| Formula | Space group | Case | Functional | Result | experiment |
|---|---|---|---|---|---|
| ZnO | R-3m | on the lattice of NiO | CHGNet 0.3.0 (machine-learned potential) | compression modulus 253 GPa | unstrained ZnO (wurtzite, P63mc): bulk modulus = 143 GPa |
| ordered Mg0.5Zn0.5O | P3m1, No. 156 | -2.4% axial strain along [11-20] at fixed cross-section | PBE | computed lowest direct bandgap 1.725 eV | Mg0.5Zn0.5O (alloy, P63mc): band gap = 4.5 eV (film) |
| MgFeO2 | R-3m, No. 166 | +0.8% (0001) biaxial strain | PBEsol | electronic DOS in a window of about ±0.2 eV centered on the Fermi energy 0.426 states/eV per atom; mean magnitude of the group velocity on the Fermi surface 2.096 10⁵ m/s; spin polarization near EF -100 %; largest single-site spin moment (m_max) 3.485 Bohr magnetons; strain-induced change in total energy 0.969 meV atom⁻¹; average in-plane stress (tensile positive) 2.381 GPa | - |
| Ba2ZrSnO6 | P4/mmm, No. 123 | +1.2% (110) biaxial strain | PBEsol | a 5.873 Å; c-axis lattice parameter 4.223 Å; ρ_calc 6.621 g/cm³; average nearest-neighbour interatomic distance 2.248 Å; smallest first-neighbour distance of barium 2.936 Å; longest Ba bond length in the first coordination shell 2.975 Å | - |
| Li4NCl | R-3m, No. 166 | -2% (0001) biaxial strain | PBE | computed electronic band gap 1.95 eV | - |
| ordered Si0.375Ge0.625 | Pm, No. 6 | +2% (010) biaxial strain | PBEsol | a 6.955 Å; unit-cell edge length b 3.909 Å; c-axis lattice parameter 13.20 Å; ρ_calc 4.140 g/cm³; average nearest-neighbour interatomic distance 2.424 Å; smallest first-neighbour distance of silicon 2.383 Å | - |
| MoRuPt4Si6 | Pm | +3.38% shear strain between [010] and [001] | PBE | electronic DOS in a window of about ±0.4 eV centered on the Fermi energy 0.289 states/eV per atom | - |
| ScCuCr2S4 | P4/mmm, No. 123 | - | PBE | largest single-site spin moment (m_max) 0.961 Bohr magnetons | - |
| Mg2PCl | P-6m2 | - | r²SCAN | E_f -1.12 eV atom⁻¹ | - |
| body-centered cubic elemental tantalum | - | - | PBEsol | electronic DOS in a window of about ±0.2 eV centered on the Fermi energy 1.306 states/eV per atom; mean magnitude of the group velocity on the Fermi surface 6.118 10⁵ m/s; directionally averaged bare plasma frequency 9.088 eV; orientation-averaged ρλ product 4.128 10⁻¹⁶ Ω m² | plasma energy = 6.2 eV |
| 4H-germanium | - | +2% (0001) biaxial strain | PBEsol | strain perpendicular to the (0001) plane -0.764 % | - |
| D03 Fe3Ga | Fm-3m | spins alternating (110) planes | PBEsol | electronic DOS in a window of about ±0.4 eV centered on the Fermi energy 1.137 states/eV per atom; largest single-site spin moment (m_max) 2.270 Bohr magnetons; energy relative to the ferromagnetically initialized state 120.0 meV per Fe atom | Fe3Ga (Fm-3m): ordered moment = 2.18 μB (for Fe, 298 K, site D) |
| CoNiGe2 | Pmc21, No. 26 | uniaxial strain ε = -0.5% along [010] | MACE-MPA-0 (machine-learned potential) | atomic volume 13.5 Å³ per atom | - |
| LaCrGe2 | Cmcm, No. 63 | [100]–[001] shear strain: +3.38% | PBEsol | average nearest-neighbour interatomic distance 2.662 Å; smallest first-neighbour distance of chromium 2.450 Å; longest Cr bond length in the first coordination shell 2.479 Å | - |
| CuSn2ZnO4 | P4mm | - | rev-vdW-DF2 | electronic DOS in a window of about ±0.2 eV centered on the Fermi energy 0.205 states/eV per atom | - |
| ErTlSeTe | R3m, No. 160 | - | HSEsol | net magnetization 0.70 μB per atom | - |